Simulation summary

A15 PtV3 [Pm-3n], pressurized to 3 GPa
functional: TM
average volume per atom: 13.5 Å3/atom
experimental value: PtV3 (Pm-3n) at ambient pressure: volume = 13.89 Å³/atom (diffraction)

GeSi7 [P-4m2]
functional: vdW-DF-cx
average volume per atom: 21.0 Å3/atom

Hf3TiO8 [Pmmm], at 3 GPa
functional: rev-vdW-DF2
average volume per atom: 10.2 Å3/atom

Ir2Nb3Ti3 [Pmm2]
functional: HSE06
average volume per atom: 16.2 Å3/atom

Cr2Ca2O5 [P4/mmm]
functional: HSE06
remark: not the ground state
average volume per atom: 11.9 Å3/atom

BaIn2O4 [P21/m], +1.6% biaxial strain in the (100) plane
functional: PBEsol
average volume per atom: 15.9 Å3/atom
experimental value: unstrained BaIn2O4 (P21/c): volume = 14.68 Å³/atom (diffraction)

ZnTe [P63/mmc]
functional: HSE06
remark: doubtful: it relaxed to a cell whose proportions differ from the given one's by over 8%
average volume per atom: 31.1 Å3/atom
experimental value: ZnTe (F-43m): volume = 28.08 Å³/atom (diffraction)

Sc2TiN3 [I4/mmm]
functional: r2SCAN
average volume per atom: 10.7 Å3/atom

Fe7CaO12 [Im-3]
functional: PBEsol
remark: not the ground state
average volume per atom: 9.0 Å3/atom

BiYLa2O4Te2 [Amm2], -2% [010] uniaxial strain
functional: r2SCAN
average volume per atom: 20.9 Å3/atom

MoSe2 [C2/m], +0.75% biaxial strain in the (100) plane
functional: rVV10
average volume per atom: 21.7 Å3/atom

RhSb2 [P21/c]
functional: r2SCAN
average volume per atom: 22.1 Å3/atom
experimental value: volume = 21.58 Å³/atom (diffraction)

Pt4Cr [P-1]
functional: PET-OMat-S (machine-learned potential)
average volume per atom: 15.0 Å3/atom

C5H4N2O2 [P21/m], at 4 GPa
functional: rVV10
average volume per atom: 8.3 Å3/atom
experimental value: C5H4N2O2 (P21/m) at ambient pressure: volume = 10.17 Å³/atom (293 K, diffraction)

Si2AsP [Amm2]
functional: r2SCAN
average volume per atom: 17.2 Å3/atom

RhCo3Y2B4C2 [C222]
functional: r2SCAN
average volume per atom: 11.0 Å3/atom